Calculated properties

Within DFT-HSE06, InAlS2 [Pnma] is found to have a calculated smallest direct gap of 1.666 eV.
Experimentally, unstrained BaZrO3 (cubic perovskite, Pm-3m) has a smallest direct gap of 4.86 eV (UV-visible transmittance). Within PBE0, barium zirconate (BaZrO3) [I4/mcm] (strained +1.5% in shear between [110] and [001]) is found to have a calculated smallest direct gap of 5.413 eV.